Calculated properties

Ni3In2Bi (P-6m2, hexagonal) by HSE06 hybrid DFT (remark: doubtful) → density of states N(E) averaged over approximately E_F ± 0.2 eV 0.245 states/eV per atom
L12 VPd3, uniaxially strained by +2.25% along [111] by MEAM (force field) (remark: not the ground state) → strain energy 5.377 meV/atom, σ (uniaxial, tension positive) 5.259 GPa
Sc2TiS4 (Cmmm, orthorhombic), in the unit cell of Sc2HfS4 by WC → magnetic moment per atom 0.10 Bohr magnetons per atom
SrMg2H6 (P-31m), -0.75% biaxial strain in the (11-20) plane by r2SCAN meta-GGA → calculated band gap E_g 3.40 eV
manganese aluminum germanide (I4mm, tetragonal) by DFT (PBEsol) → formation energy -0.25 eV per atom
Ga2SiSe (I-42d, tetragonal) by TASK → calculated band gap E_g 1.91 eV
MgVGe (P4/nmm, tetragonal), P = 4 GPa by DFT (PBEsol) → lowest ω_opt(Γ) (< 0 if imaginary) 132.0 cm⁻¹
Sr2Cr2OSe2F2 (I4/mmm, tetragonal), P = 12 GPa by HSE06 hybrid DFT → volume per atom 15.6 Å3/atom
AgAlS2 (P3m1), -1.5% biaxial strain in the (0001) plane by HSE06 hybrid DFT → calculated band gap E_g 2.75 eV; vs measured: unstrained AgAlS2 (I-42d): band gap = 3.13 eV (single crystal, room-temperature gap)
CdHgZn2Se4 (R3m) by r2SCAN meta-GGA → hole conductivity effective mass (directional harmonic mean) 0.196 m0
Zr2GaC (P63/mmc) by PET-OMat-S (machine-learned potential) → Voigt–Reuss–Hill shear modulus 70.56 GPa, Young's modulus (Voigt–Reuss–Hill average) 174.1 GPa, energy relative to the R3m phase -16.01 meV/atom, Poisson's ratio ν_H in the Hill approximation 0.233, longitudinal sound speed in the polycrystalline material 5.625 km/s, S-wave velocity of the polycrystalline material 3.317 km/s
Sc9Hf2Zr (Immm) by BEEF-vdW → density of states N(E) averaged over approximately E_F ± 0.4 eV 1.571 states/eV per atom, mixing enthalpy with respect to I4/mmm Sc3Zr and I4/mmm Sc3Hf 0.179 meV/atom
Mg4HgS2Se3 (R3m, rhombohedral), strained +2.4% in shear between [11-20] and [0001] by PET-MAD-S 1.6+D3(BJ) (machine-learned potential) → strain energy 0.838 meV/atom, shear stress τ 0.415 GPa
V2NbFe (P4/mmm, tetragonal) by r2SCAN meta-GGA (remark: doubtful) → density of states N(E) averaged over approximately E_F ± 0.2 eV 0.745 states/eV per atom, mean Fermi velocity ⟨v_F⟩ 3.886 10⁵ m/s, near-E_F spin polarization -22.43 %, maximum atom-resolved spin moment 2.477 μ_B
Ta3W5 (I-4m2) by PET-OMAD-S (machine-learned potential) → formation energy -0.07 eV per atom
Zn2C3 (C2/m, monoclinic) by CAM-B3LYP (remark: doubtful) → calculated minimum direct band gap 4.647 eV
InGa2BAs4 (Pm, monoclinic) by HISS → calculated band gap E_g 0.76 eV
CaSe3 (Aea2, orthorhombic) by r2SCAN meta-GGA → formation energy -1.04 eV per atom
TiNiPd2 (P4/mmm, tetragonal) by PET-OMat-S (machine-learned potential) → ω_max(Γ) of the simulation cell 249.0 cm⁻¹, mixing enthalpy with respect to Pm-3m TiNi3 and Pm-3m TiPd3 33.02 meV/atom
CaPtAgGe2 (I-4m2) by HSE06 hybrid DFT → calculated band gap E_g 0.00 eV
Pb5SSe2Te2 (R3m, rhombohedral) by HSE12s → calculated band gap E_g 0.79 eV
ZrVSi (P4/nmm, tetragonal) by MACE-MPA-0 (machine-learned potential) → formation energy -0.75 eV per atom
Z-phase TaCrN (P4/nmm, tetragonal) by DFT (PBEsol) → density of states N(E) averaged over approximately E_F ± 0.2 eV 0.360 states/eV per atom, Voigt–Reuss–Hill shear modulus 187.6 GPa, Young's modulus (Voigt–Reuss–Hill average) 471.8 GPa, C11 615.3 GPa, C12 269.6 GPa, C13 153.2 GPa
NbW2B6 (R-3m) by HISS → calculated band gap E_g 0.00 eV